Relaxed structures from a DFT study of Gd on Si's site in Si3N4 (P63/m)

They can include metastable forms and reference structures, such as a clean host or a free molecule. Learned potentials proposed many of the starting structures, and made any amorphous part.

A periodic cell (GdN48Si35, charge -3), relaxed in r2SCAN with forces of up to 0.18 eV/Å left:
84
Lattice="3.8028 -6.5866 5.8122 -7.6055 0 5.8122 -3.8028 -6.5866 -5.8122" pbc="T T T"
Si -4.002 -4.157 -2.314
N -2.783 -8.743 -2.165
N -6.265 -6.448 -2.158
N -2.183 -4.434 -2.06
N -1.256 -11.089 -1.084
N -8.967 -6.814 -0.752
Si -3.572 -9.291 -0.712
N -5.162 -8.576 -0.72
N -1.446 -6.747 -0.724
Si -6.165 -5.437 -0.745
Si -1.487 -5.023 -0.675
N -4.698 -4.556 -0.704
N -1.343 -1.937 -0.723
N -7.579 -8.771 0.707
N -2.729 -8.803 0.709
N 0.048 -8.502 0.724
Si -8.948 -7.7 0.744
Si -1.381 -7.678 0.736
N -6.188 -6.401 0.726
Si -3.943 -3.952 0.691
N -3.767 -2.212 0.715
Si -2.181 -1.496 0.728
Si -5.957 -8.128 0.765
N -2.335 -4.575 0.77
Gd -0.446 -10.595 0.873
N -4.081 -11.086 2.077
N -4.768 -4.441 2.142
N -5.114 -8.615 2.181
N -8.978 -6.793 2.222
N -1.447 -6.77 2.21
Si -6.189 -5.449 2.172
Si 1.415 -5.439 2.172
Si -1.553 -5.064 2.215
Si -9.201 -5.043 2.232
N -7.532 -4.407 2.226
N 0.037 -4.384 2.216
Si -7.378 -2.708 2.191
Si 0.243 -2.662 2.193
N -1.355 -1.975 2.183
Si -2.673 -12.023 2.264
Si -3.367 -9.495 2.254
N -1.883 -10.569 2.601
N -6.306 -11.274 3.641
Si -7.867 -10.506 3.566
N -0.032 -8.898 3.614
N -7.591 -8.791 3.63
Si 1.543 -8.223 3.604
Si -5.963 -8.146 3.611
Si -1.358 -7.786 3.637
N 1.281 -6.496 3.555
N -6.143 -6.4 3.633
N -2.421 -4.623 3.642
Si -3.991 -3.922 3.581
N -6.57 -2.192 3.647
N -3.784 -2.221 3.59
Si -2.197 -1.549 3.643
Si -5.168 -1.19 3.635
N -2.879 -8.566 3.7
Si -8.968 -7.734 3.662
N -3.727 -10.968 4.987
Si 1.267 -5.5 4.984
N -4.816 -4.355 5.007
Si -5.326 -11.659 5.066
Si -3.589 -9.244 5.083
N -5.179 -8.585 5.097
N -1.348 -6.815 5.103
Si -6.153 -5.429 5.071
Si -1.631 -5.107 5.098
N -0.074 -4.411 5.085
Si -7.368 -2.663 5.105
N -7.499 -4.381 5.185
N -5.974 -11.247 6.521
N -2.768 -8.798 6.544
Si -5.977 -8.058 6.536
Si -1.367 -7.793 6.528
N -6.026 -6.325 6.518
N -2.562 -4.726 6.491
Si -4.048 -3.883 6.47
N 1.431 -6.341 6.555
N -6.564 -2.132 6.554
N -4.837 -4.364 7.901
N -5.135 -8.558 7.984
N -1.464 -6.864 7.983
Si -1.788 -5.158 7.969

A periodic cell (GdN48Si35, charge -2, atomic moments summing to 0.5 μB), relaxed in r2SCAN with forces of up to 0.26 eV/Å left:
84
Lattice="3.8028 -6.5866 5.8122 -7.6055 0 5.8122 -3.8028 -6.5866 -5.8122" pbc="T T T"
N -2.788 -8.74 -2.175
N -6.313 -6.453 -2.166
N -2.373 -4.568 -2.172
Si -4.002 -3.963 -2.043
N -1.208 -11.076 -1.175
N -8.986 -6.816 -0.754
Si -6.196 -5.459 -0.754
Si -3.575 -9.297 -0.724
N -5.152 -8.55 -0.717
N -1.497 -6.737 -0.746
Si -1.562 -5.022 -0.725
N -1.373 -2.003 -0.745
N -4.759 -4.502 -0.595
Gd -0.458 -10.449 0.73
N -7.583 -8.769 0.696
N -2.713 -8.802 0.728
Si -5.995 -8.097 0.728
Si -8.965 -7.719 0.725
Si -1.393 -7.615 0.739
N -6.205 -6.385 0.738
N -3.808 -2.243 0.739
Si -2.21 -1.583 0.722
N 0.061 -8.365 0.752
N -2.363 -4.57 0.754
Si -3.979 -3.954 0.789
Si -2.474 -12.025 2.149
Si -5.423 -11.674 2.164
N -3.87 -10.991 2.159
Si -3.58 -9.299 2.179
N -5.157 -8.544 2.179
N -8.97 -6.811 2.206
N -1.521 -6.743 2.225
Si -6.204 -5.447 2.19
Si 1.444 -5.407 2.208
Si -9.145 -5.077 2.178
Si -1.554 -5.03 2.213
N -4.788 -4.459 2.207
N -7.551 -4.392 2.234
N 0.042 -4.383 2.194
Si -7.382 -2.681 2.186
Si 0.235 -2.667 2.184
N -1.365 -2.007 2.184
N -1.191 -11.113 2.626
Si -7.802 -10.502 3.511
N -6.217 -11.211 3.617
N -7.584 -8.781 3.643
N -2.792 -8.759 3.631
Si -5.993 -8.106 3.65
Si 1.567 -8.13 3.611
Si -1.385 -7.755 3.628
N 1.293 -6.441 3.597
N -2.416 -4.591 3.646
Si -3.993 -3.912 3.617
N -6.566 -2.174 3.632
N -3.79 -2.221 3.596
Si -2.208 -1.537 3.636
Si -5.154 -1.166 3.619
N -0.018 -8.825 3.662
Si -8.978 -7.742 3.654
N -6.176 -6.382 3.653
N -3.746 -10.983 5.033
N -4.811 -4.358 5.034
Si -5.342 -11.671 5.078
Si -3.579 -9.277 5.079
N -5.143 -8.54 5.093
N -1.427 -6.815 5.091
Si -6.176 -5.401 5.088
Si 1.331 -5.436 5.101
Si -1.612 -5.089 5.088
N -7.567 -4.38 5.109
N -0.064 -4.404 5.079
Si -7.377 -2.661 5.083
N -6.035 -11.291 6.534
N -2.771 -8.789 6.539
Si -5.951 -7.992 6.543
Si -1.372 -7.771 6.533
N 1.39 -6.473 6.529
N -5.998 -6.272 6.536
N -2.456 -4.647 6.52
Si -4 -3.891 6.47
N -6.578 -2.146 6.539
N -4.799 -4.35 7.879
N -5.143 -8.54 7.99
N -1.421 -6.814 7.974

A periodic cell (GdN48Si35, charge -3), relaxed in r2SCAN with forces of up to 0.28 eV/Å left:
84
Lattice="3.8028 -6.5866 5.8122 -7.6055 0 5.8122 -3.8028 -6.5866 -5.8122" pbc="T T T"
N -6.384 -6.423 -2.153
N -2.367 -4.554 -2.182
N -2.838 -8.725 -2.099
Si -1.431 -7.758 -2.108
Si -4.022 -3.986 -2.099
N -1.153 -11.203 -1.094
N -5.212 -8.478 -0.89
N -1.37 -1.919 -0.767
N -8.96 -6.824 -0.738
N -1.443 -6.685 -0.735
Si -6.201 -5.49 -0.7
Si -1.556 -4.983 -0.723
N -4.767 -4.495 -0.635
Si -3.724 -9.243 -0.468
Gd -0.38 -10.323 0.703
N -7.506 -8.784 0.719
N -2.414 -8.839 0.709
Si -5.79 -8.235 0.744
Si -8.886 -7.744 0.746
Si -1.281 -7.557 0.744
N -2.369 -4.526 0.745
N -3.791 -2.192 0.692
Si -2.208 -1.482 0.682
N 0.203 -8.251 0.831
N -6.126 -6.443 0.756
Si -3.984 -3.914 0.757
Si -3.743 -9.236 1.923
N -3.855 -10.987 2.148
N -1.369 -1.924 2.115
Si -2.524 -12.04 2.235
Si -5.411 -11.662 2.162
N -8.934 -6.831 2.233
N -1.502 -6.698 2.22
Si -6.175 -5.484 2.19
Si 1.424 -5.347 2.183
Si -9.117 -5.098 2.189
Si -1.561 -4.994 2.208
N -7.523 -4.406 2.229
N -4.78 -4.443 2.188
N 0.028 -4.329 2.189
Si -7.338 -2.698 2.179
Si 0.232 -2.6 2.235
N -5.253 -8.499 2.384
N -1.117 -11.218 2.504
N -2.819 -8.776 3.54
N 1.249 -6.444 3.523
N -3.809 -2.199 3.525
Si -2.247 -1.494 3.545
N -6.21 -11.214 3.631
Si -7.813 -10.519 3.564
N -0.034 -8.841 3.61
Si 1.556 -8.135 3.573
Si -1.437 -7.773 3.587
N -2.419 -4.569 3.645
Si -3.991 -3.885 3.605
N -6.552 -2.169 3.64
Si -5.159 -1.152 3.616
N -6.201 -6.339 3.704
N -7.636 -8.8 3.807
Si -6.057 -8.065 3.781
Si -3.556 -9.27 5.013
Si 1.275 -5.479 4.986
N -4.805 -4.3 5.033
Si -5.322 -11.68 5.085
N -3.735 -10.986 5.056
N -5.1 -8.501 5.148
N -1.44 -6.819 5.059
Si -6.177 -5.324 5.088
Si -1.607 -5.087 5.082
N -0.053 -4.41 5.079
N -7.574 -4.315 5.125
Si -7.372 -2.6 5.104
N -6.013 -11.295 6.547
N -2.744 -8.808 6.516
Si -1.381 -7.753 6.513
N 1.357 -6.359 6.515
N -5.934 -6.187 6.527
N -2.469 -4.68 6.52
Si -3.986 -3.874 6.489
Si -5.823 -7.901 6.58
N -6.554 -2.114 6.562
N -4.803 -4.311 7.919
N -5.069 -8.503 8.011
N -1.435 -6.805 7.967

A periodic cell (GdN96Si71, charge -3), relaxed in r2SCAN with forces of up to 0.24 eV/Å left:
168
Lattice="0 13.1731 0 11.4083 6.5866 0 -3.8028 6.5866 -11.6244" pbc="T T T"
N -2.245 8.498 -10.896
N 1.041 10.963 -10.902
N 3.801 10.991 -10.899
Si 5.385 11.699 -10.904
Si -2.04 11.851 -10.894
Si 2.41 12.016 -10.906
N 5.168 13.41 -10.906
N -2.132 13.576 -10.904
N 1.289 15.077 -10.912
Si -0.223 15.897 -10.912
Gd 7.174 16.007 -10.898
N 5.161 17.513 -10.901
N -2.766 17.65 -10.895
N 0.072 17.575 -10.9
Si 1.783 18.127 -10.893
N 7.796 18.062 -10.87
Si -1.297 18.625 -10.894
Si 6.318 18.775 -10.89
N 1.461 19.928 -10.889
N 5.206 21.807 -10.888
Si 3.6 22.444 -10.885
Si 3.846 17.096 -9.714
N 2.351 12.953 -9.451
Si 2.161 14.683 -9.466
N -1.364 6.372 -9.411
Si -1.554 8.101 -9.438
N 0.045 8.781 -9.395
Si 0.238 10.485 -9.435
N 6.223 11.242 -9.446
N -1.295 11.273 -9.435
Si 5.065 14.295 -9.366
Si -2.386 14.419 -9.443
N 3.722 15.345 -9.447
N -1.034 15.479 -9.429
N 6.131 19.649 -9.407
Si 1.399 20.884 -9.445
Si 6.017 21.348 -9.422
N 2.807 21.911 -9.439
N 7.614 22.013 -9.443
Si 7.822 23.734 -9.444
N 2.369 17.887 -9.268
N 6.433 15.174 -9.08
N 4.75 17.598 -8.059
Si -1.394 5.454 -7.956
N -2.411 8.577 -7.965
Si 3.575 9.252 -7.984
N 1.034 10.987 -7.973
N 3.776 10.955 -8.005
N 8.601 11.038 -7.968
Si 5.359 11.633 -7.985
Si -2.244 11.664 -8.034
Si 2.418 12.022 -7.994
N -2.403 13.405 -8.028
N 1.335 15.139 -8.005
Si -0.211 15.901 -7.994
N 7.569 17.549 -8.016
Si 6.143 18.586 -8.028
N 5.181 21.788 -7.968
N 1.369 6.844 -7.937
N 5.04 13.308 -7.922
Si 7.362 15.808 -7.888
N -0.022 17.6 -7.898
Si 1.549 18.307 -7.885
N -1.4 11.229 -6.563
Si 2.204 14.712 -6.568
N -1.038 15.366 -6.574
N 3.786 15.39 -6.557
Si 3.989 17.116 -6.606
N 6.176 19.555 -6.556
Si 8.976 20.924 -6.567
N -1.431 6.4 -6.498
Si 1.354 7.777 -6.506
Si -1.602 8.125 -6.513
N -0.018 8.816 -6.486
N 2.775 8.763 -6.527
Si 0.186 10.525 -6.54
Si 7.801 10.511 -6.516
N 6.216 11.206 -6.546
N 2.356 12.981 -6.55
Si 5.154 14.338 -6.534
N 2.398 17.81 -6.468
Si 6.008 21.279 -6.537
N 7.597 21.964 -6.542
N 6.587 15.317 -6.422
N -0.022 4.405 -5.054
N 1.382 6.814 -5.058
N 5.162 8.56 -5.089
Si 3.585 9.277 -5.092
N 0.993 11.022 -5.085
N 3.78 10.994 -5.122
N 8.599 11.006 -5.059
Si 5.373 11.675 -5.114
Si 2.4 12.039 -5.101
N 5.164 13.393 -5.077
N 1.37 15.168 -5.12
Si -0.219 15.858 -5.141
N 4.792 17.602 -5.113
N 7.586 17.569 -5.077
Si 9.172 18.253 -5.109
Si 6.195 18.607 -5.107
N 8.982 19.97 -5.127
Si 1.568 5.086 -5.039
Si -1.411 5.438 -5.049
N 8.984 15.164 -5.05
Si 7.393 15.85 -5.024
N -1.026 15.31 -3.752
N 6.162 6.383 -3.653
N 6.203 11.216 -3.69
N 2.369 12.995 -3.66
Si 2.2 14.722 -3.658
N 3.782 15.407 -3.677
Si 3.99 17.117 -3.655
N 10.011 17.793 -3.657
Si 8.952 20.913 -3.663
N 2.402 4.649 -3.594
Si 1.373 7.758 -3.612
Si 6.001 8.111 -3.635
N -0.005 8.798 -3.607
N 2.766 8.787 -3.647
N 7.583 8.795 -3.645
Si 0.189 10.517 -3.635
Si 7.793 10.521 -3.565
N 9.979 12.97 -3.598
Si 5.152 14.365 -3.643
Si 9.817 14.694 -3.608
N 6.579 15.344 -3.595
Si -0.248 2.631 -2.288
N 3.78 11.017 -2.279
Si 5.354 11.721 -2.277
N 8.839 19.891 -2.27
Si 6.218 5.431 -2.201
N 1.403 6.82 -2.154
N 5.135 8.543 -2.198
Si 3.592 9.316 -2.214
N 0.992 11.046 -2.194
Si 2.409 12.045 -2.205
N 5.167 13.428 -2.214
N 1.389 15.167 -2.203
N 8.99 15.204 -2.178
Si 7.382 15.837 -2.153
N 7.578 17.54 -2.171
N 4.831 17.576 -2.211
Si 9.16 18.219 -2.206
N -0.037 4.373 -2.131
Si 1.561 5.077 -2.13
N 8.553 11.005 -2.111
Si 9.943 11.997 -2.129
N 10.23 8.582 -1.101
N 6.171 11.301 -0.893
Si 8.861 7.706 -0.823
N 2.769 8.893 -0.774
N 2.439 12.96 -0.753
N 3.847 15.369 -0.773
Si 4.04 3.9 -0.746
N 2.503 4.685 -0.729
N 6.154 6.363 -0.741
Si 1.418 7.833 -0.738
Si 5.96 8.093 -0.732
N 0.012 8.843 -0.718
N 7.519 8.759 -0.741
Si 0.215 10.563 -0.72
N 9.947 13.061 -0.75
Si 5.2 14.297 -0.71
Si 2.249 14.69 -0.73
Si 9.825 14.761 -0.727
N 6.609 15.323 -0.704
N 10.024 17.831 -0.739
Si 7.648 10.508 -0.454

A periodic cell (GdN96Si71, charge -2, atomic moments summing to 0.5 μB), relaxed in r2SCAN with forces of up to 0.16 eV/Å left:
168
Lattice="0 13.1731 0 11.4083 6.5866 0 -3.8028 6.5866 -11.6244" pbc="T T T"
N -2.256 8.472 -10.901
N 3.781 10.943 -10.893
N 1.022 10.973 -10.899
Si 5.378 11.611 -10.899
Si -2.149 11.782 -10.9
Si 2.416 12.001 -10.902
N 5.17 13.305 -10.903
N -2.19 13.511 -10.906
N 1.311 15.114 -10.909
Si -0.228 15.883 -10.916
Gd 7.124 15.915 -10.901
N -2.789 17.624 -10.899
N 0.007 17.588 -10.906
N 4.884 17.553 -10.899
N 7.666 17.999 -10.886
Si 1.599 18.252 -10.897
Si -1.373 18.638 -10.901
Si 6.203 18.741 -10.892
N 1.403 19.972 -10.89
N 5.205 21.772 -10.887
Si 3.596 22.411 -10.88
N 2.359 12.952 -9.456
Si 5.122 14.336 -9.47
Si 2.164 14.677 -9.464
N 3.718 15.365 -9.451
N 2.444 17.808 -9.451
N -1.373 6.369 -9.417
Si -1.56 8.1 -9.441
N 0.036 8.787 -9.39
Si 0.214 10.497 -9.439
N -1.346 11.24 -9.447
N 6.219 11.182 -9.435
Si -2.387 14.379 -9.448
N -1.027 15.436 -9.445
Si 4.021 17.056 -9.448
N 6.09 19.616 -9.4
Si 1.389 20.911 -9.431
Si 6.019 21.327 -9.419
N 2.811 21.892 -9.432
N 7.619 21.977 -9.442
Si 7.819 23.697 -9.442
N 6.411 15.249 -8.994
Si -1.366 5.434 -7.977
N -2.393 8.574 -7.96
Si 3.592 9.245 -7.982
N 3.781 10.947 -7.998
N 1.024 10.994 -7.986
N 8.627 11.015 -7.983
Si 5.364 11.642 -7.987
Si -2.219 11.658 -8.01
Si 2.425 12.013 -7.999
N 5.073 13.318 -7.969
N -2.396 13.392 -8.015
N 1.356 15.129 -8.002
Si -0.199 15.873 -8.012
N 0.024 17.578 -7.976
N 4.801 17.601 -7.989
N 7.597 17.561 -7.965
Si 1.615 18.245 -7.989
Si 6.209 18.608 -7.992
N 1.422 19.964 -7.977
N 5.193 21.771 -7.963
Si 7.398 15.821 -7.843
Si 5.198 14.312 -6.559
Si 2.232 14.689 -6.568
N -1.022 15.355 -6.593
N 3.818 15.367 -6.557
Si 8.989 20.915 -6.551
N -1.396 6.383 -6.522
Si 1.384 7.738 -6.527
Si -1.577 8.11 -6.519
N 2.793 8.743 -6.532
N 0.014 8.784 -6.509
Si 0.207 10.503 -6.541
Si 7.813 10.506 -6.537
N -1.377 11.212 -6.548
N 6.226 11.198 -6.537
N 2.378 12.963 -6.549
Si 4.021 17.078 -6.541
N 2.437 17.787 -6.532
N 6.194 19.555 -6.531
Si 6.023 21.282 -6.527
N 7.611 21.961 -6.539
N 6.61 15.312 -6.392
Si -0.191 15.839 -5.167
N 0.007 4.387 -5.102
Si 1.597 5.062 -5.082
Si -1.375 5.429 -5.076
N 1.414 6.788 -5.076
N 5.185 8.558 -5.078
Si 3.6 9.258 -5.091
N 1.015 11.002 -5.088
N 3.8 10.973 -5.101
N 8.622 11.008 -5.086
Si 5.391 11.655 -5.087
Si 2.421 12.018 -5.101
N 5.2 13.37 -5.078
N 1.402 15.155 -5.126
N 9.009 15.154 -5.056
N 4.821 17.586 -5.086
N 7.609 17.558 -5.054
Si 9.196 18.247 -5.09
Si 6.226 18.6 -5.082
N 9.002 19.963 -5.107
Si 7.416 15.837 -5.002
N -1 15.317 -3.779
N 2.399 12.97 -3.656
Si 2.225 14.698 -3.661
N 3.817 15.369 -3.66
N 2.43 4.621 -3.627
N 6.18 6.376 -3.634
Si 1.389 7.743 -3.628
Si 6.023 8.101 -3.628
N 0.015 8.786 -3.619
N 2.782 8.772 -3.647
N 7.611 8.783 -3.637
Si 0.208 10.506 -3.635
Si 7.817 10.496 -3.633
N 6.23 11.196 -3.638
N 10.006 12.968 -3.626
Si 5.188 14.321 -3.633
Si 9.836 14.695 -3.616
N 6.599 15.323 -3.578
Si 4.016 17.085 -3.633
N 10.033 17.79 -3.639
Si 8.995 20.902 -3.624
Si -0.209 2.647 -2.329
N -0.006 4.387 -2.196
Si 1.586 5.069 -2.166
Si 6.229 5.427 -2.181
N 1.419 6.805 -2.17
N 5.151 8.539 -2.195
Si 3.599 9.287 -2.209
N 1.022 11.015 -2.19
N 3.822 10.991 -2.215
N 8.601 11.016 -2.185
Si 5.413 11.659 -2.18
Si 2.435 12.022 -2.201
Si 10.012 12.018 -2.168
N 5.22 13.375 -2.178
N 1.407 15.159 -2.217
N 9.002 15.187 -2.182
N 7.586 17.534 -2.162
N 4.827 17.582 -2.188
Si 9.168 18.23 -2.189
N 8.874 19.907 -2.214
Si 7.398 15.831 -2.145
N 10.204 8.67 -1.181
N 2.777 8.85 -0.766
N 2.429 12.956 -0.76
N 9.898 13.028 -0.759
N 3.84 15.374 -0.78
Si 4.017 3.91 -0.735
N 2.456 4.651 -0.728
N 6.161 6.366 -0.725
Si 8.921 7.748 -0.711
Si 1.417 7.793 -0.737
Si 5.963 8.09 -0.73
N 0.016 8.804 -0.724
N 7.517 8.778 -0.735
Si 0.214 10.524 -0.732
Si 7.822 10.469 -0.726
N 6.244 11.22 -0.719
Si 5.192 14.323 -0.726
Si 2.244 14.687 -0.737
Si 9.824 14.74 -0.73
N 6.615 15.303 -0.702
N 10.023 17.77 -0.739

A periodic cell (GdN48Si35, charge -2, net moment 1 μB), relaxed in HSE06 with forces of up to 0.44 eV/Å left:
84
Lattice="3.8028 -6.5866 5.8122 -7.6055 0 5.8122 -3.8028 -6.5866 -5.8122" pbc="T T T"
N -2.79 -8.739 -2.175
N -6.315 -6.46 -2.158
N -2.375 -4.568 -2.177
Si -4.005 -3.965 -2.038
N -1.207 -11.085 -1.174
N -8.986 -6.818 -0.752
N -1.494 -6.734 -0.75
Si -6.198 -5.462 -0.752
Si -3.569 -9.299 -0.722
N -5.145 -8.552 -0.715
Si -1.566 -5.018 -0.727
N -1.375 -1.999 -0.744
N -4.764 -4.504 -0.591
Gd -0.481 -10.459 0.73
N -7.579 -8.768 0.698
N -2.71 -8.799 0.729
N 0.063 -8.359 0.749
Si -5.991 -8.1 0.728
Si -8.963 -7.724 0.724
Si -1.395 -7.608 0.737
N -6.204 -6.388 0.74
N -3.808 -2.239 0.739
Si -2.212 -1.577 0.723
N -2.365 -4.566 0.753
Si -3.981 -3.949 0.79
Si -2.477 -12.034 2.157
Si -5.421 -11.671 2.166
N -3.865 -10.991 2.159
Si -3.575 -9.299 2.178
N -5.152 -8.545 2.181
N -8.969 -6.813 2.204
N -1.518 -6.741 2.224
Si -6.205 -5.448 2.192
Si 1.44 -5.405 2.21
Si -9.141 -5.08 2.178
Si -1.555 -5.027 2.21
N -4.789 -4.46 2.207
N -7.549 -4.39 2.233
N 0.041 -4.381 2.193
Si -7.381 -2.679 2.186
Si 0.234 -2.667 2.184
N -1.366 -2.004 2.184
N -1.189 -11.123 2.626
Si -7.804 -10.505 3.508
N -6.217 -11.211 3.619
N -7.585 -8.783 3.646
N -2.792 -8.754 3.63
Si -5.993 -8.11 3.647
Si 1.564 -8.135 3.61
Si -1.381 -7.753 3.628
N 1.29 -6.448 3.589
N -2.416 -4.593 3.645
Si -3.993 -3.912 3.616
N -6.566 -2.169 3.633
N -3.79 -2.221 3.598
Si -2.205 -1.542 3.64
Si -5.151 -1.165 3.619
N -0.021 -8.828 3.658
Si -8.977 -7.744 3.653
N -6.177 -6.385 3.654
N -3.745 -10.981 5.035
N -4.811 -4.358 5.034
Si -5.336 -11.674 5.074
Si -3.577 -9.275 5.08
N -5.145 -8.541 5.093
N -1.427 -6.814 5.089
Si -6.179 -5.398 5.085
Si 1.329 -5.446 5.093
Si -1.61 -5.087 5.089
N -7.57 -4.377 5.107
N -0.059 -4.405 5.081
Si -7.379 -2.659 5.082
N -6.034 -11.299 6.532
N -2.772 -8.785 6.54
Si -5.946 -7.984 6.543
Si -1.371 -7.767 6.534
N 1.382 -6.467 6.53
N -5.997 -6.265 6.535
N -2.453 -4.644 6.521
Si -3.998 -3.889 6.47
N -6.58 -2.143 6.537
N -4.802 -4.352 7.876
N -5.145 -8.543 7.989
N -1.422 -6.811 7.975

A periodic cell (GdN48Si35, charge -3), relaxed in HSE06 with forces of up to 0.24 eV/Å left:
84
Lattice="3.8028 -6.5866 5.8122 -7.6055 0 5.8122 -3.8028 -6.5866 -5.8122" pbc="T T T"
N -6.378 -6.421 -2.155
N -2.369 -4.554 -2.186
N -2.843 -8.724 -2.097
Si -1.436 -7.759 -2.105
Si -4.026 -3.983 -2.097
N -1.155 -11.188 -1.083
N -5.217 -8.472 -0.888
N -1.365 -1.922 -0.769
N -8.96 -6.823 -0.738
N -1.444 -6.687 -0.729
Si -6.199 -5.487 -0.702
Si -1.557 -4.984 -0.728
N -4.765 -4.493 -0.631
Si -3.731 -9.24 -0.464
Gd -0.383 -10.32 0.707
N -7.511 -8.783 0.719
N -2.422 -8.84 0.714
Si -5.798 -8.236 0.745
Si -8.889 -7.741 0.747
Si -1.275 -7.57 0.744
N -2.365 -4.532 0.746
N -3.791 -2.192 0.693
Si -2.207 -1.484 0.679
N 0.206 -8.272 0.828
N -6.127 -6.443 0.752
Si -3.98 -3.913 0.759
Si -3.748 -9.232 1.925
N -1.367 -1.925 2.114
Si -2.522 -12.036 2.234
Si -5.409 -11.659 2.165
N -3.853 -10.982 2.151
N -8.937 -6.832 2.235
N -1.499 -6.7 2.215
Si -6.177 -5.483 2.185
Si 1.425 -5.35 2.189
Si -9.12 -5.101 2.185
Si -1.557 -4.995 2.21
N -7.527 -4.41 2.228
N -4.779 -4.445 2.188
N 0.032 -4.329 2.19
Si -7.334 -2.702 2.177
Si 0.235 -2.602 2.236
N -5.258 -8.491 2.383
N -1.12 -11.199 2.495
N -2.819 -8.773 3.542
N 1.254 -6.449 3.528
N -3.812 -2.2 3.527
Si -2.25 -1.495 3.542
N -6.215 -11.215 3.631
Si -7.819 -10.515 3.564
N -0.034 -8.841 3.606
Si 1.556 -8.14 3.572
Si -1.436 -7.774 3.585
N -2.416 -4.57 3.647
Si -3.989 -3.886 3.604
N -6.551 -2.166 3.638
Si -5.157 -1.147 3.615
N -6.203 -6.338 3.699
N -7.639 -8.798 3.808
Si -6.059 -8.065 3.787
Si -3.552 -9.272 5.013
Si 1.277 -5.479 4.986
N -4.805 -4.305 5.032
Si -5.323 -11.68 5.083
N -3.736 -10.988 5.054
N -1.436 -6.819 5.056
Si -6.179 -5.329 5.088
Si -1.601 -5.086 5.085
N -0.048 -4.406 5.08
N -7.575 -4.316 5.122
Si -7.367 -2.602 5.103
N -5.1 -8.507 5.151
N -6.022 -11.299 6.544
N -2.743 -8.805 6.516
Si -1.378 -7.752 6.511
N 1.366 -6.36 6.516
N -5.93 -6.183 6.531
N -2.464 -4.675 6.521
Si -3.986 -3.874 6.488
Si -5.824 -7.899 6.581
N -6.555 -2.114 6.562
N -4.802 -4.315 7.917
N -5.068 -8.511 8.009
N -1.432 -6.803 7.964

A periodic cell (GdN48Si35, charge -2, net moment 1 μB), relaxed in DD-RSH-CAM with forces of up to 0.13 eV/Å left:
84
Lattice="3.8028 -6.5866 5.8122 -7.6055 0 5.8122 -3.8028 -6.5866 -5.8122" pbc="T T T"
N -2.795 -8.74 -2.174
N -6.313 -6.456 -2.155
N -2.371 -4.573 -2.176
Si -4.002 -3.966 -2.042
N -1.206 -11.088 -1.178
N -8.981 -6.826 -0.756
Si -6.191 -5.456 -0.75
Si -3.578 -9.296 -0.723
N -5.154 -8.552 -0.714
N -1.494 -6.738 -0.748
Si -1.562 -5.023 -0.729
N -1.38 -1.993 -0.745
N -4.757 -4.497 -0.593
Gd -0.452 -10.449 0.73
N -7.582 -8.771 0.699
N -2.719 -8.796 0.73
N 0.062 -8.349 0.749
Si -5.997 -8.096 0.73
Si -8.966 -7.727 0.724
Si -1.396 -7.61 0.738
N -6.2 -6.384 0.74
N -3.807 -2.238 0.739
Si -2.215 -1.569 0.722
N -2.362 -4.571 0.753
Si -3.975 -3.948 0.789
Si -2.476 -12.029 2.162
Si -5.419 -11.676 2.165
N -3.866 -10.99 2.161
Si -3.584 -9.297 2.18
N -5.161 -8.544 2.182
N -8.967 -6.821 2.207
N -1.517 -6.743 2.224
Si -6.198 -5.444 2.191
Si 1.441 -5.4 2.208
Si -9.134 -5.089 2.178
Si -1.553 -5.031 2.211
N -4.782 -4.456 2.207
N -7.546 -4.393 2.234
N 0.04 -4.378 2.193
Si -7.387 -2.681 2.184
Si 0.227 -2.664 2.184
N -1.37 -1.998 2.184
N -1.189 -11.124 2.629
Si -7.8 -10.51 3.51
N -6.212 -11.218 3.619
N -7.586 -8.787 3.646
N -2.798 -8.755 3.631
Si 1.56 -8.129 3.607
Si -1.386 -7.756 3.627
N 1.29 -6.443 3.586
N -2.413 -4.595 3.645
Si -3.988 -3.914 3.618
N -6.573 -2.171 3.631
N -3.79 -2.223 3.598
Si -2.21 -1.537 3.641
Si -5.155 -1.172 3.617
N -0.022 -8.828 3.658
Si -5.998 -8.105 3.651
Si -8.98 -7.749 3.656
N -6.176 -6.379 3.654
N -3.742 -10.983 5.033
N -4.806 -4.359 5.034
Si -5.33 -11.683 5.076
Si -3.584 -9.276 5.079
N -5.148 -8.537 5.094
N -1.426 -6.818 5.089
Si -6.177 -5.393 5.086
Si 1.329 -5.44 5.089
Si -1.609 -5.091 5.088
N -7.57 -4.374 5.104
N -0.061 -4.404 5.08
Si -7.385 -2.656 5.082
N -6.02 -11.315 6.533
N -2.777 -8.785 6.538
Si -5.951 -7.976 6.543
Si -1.374 -7.772 6.533
N 1.38 -6.459 6.53
N -6.002 -6.259 6.535
N -2.449 -4.646 6.52
Si -3.995 -3.893 6.472
N -6.584 -2.144 6.538
N -4.795 -4.354 7.879
N -5.149 -8.54 7.986
N -1.419 -6.817 7.974
